Simulation summary

When hcp Y (P63/mmc) (at 8 GPa) is calculated with LDA, the calculated band-gap energy is 0.00 eV. As measured, Y (α, P63/mmc) at ambient pressure has a band gap of 0 eV (a metal, no gap).
We ran LDA on MoO3 (Cmcm, No. 63) (+3% equibiaxial strain in (010)) and found that its calculated band-gap energy is 0.00 eV. Measurements on unstrained MoO3 (orthorhombic alpha-MoO3, Pnma) find a band gap of 3.2 eV.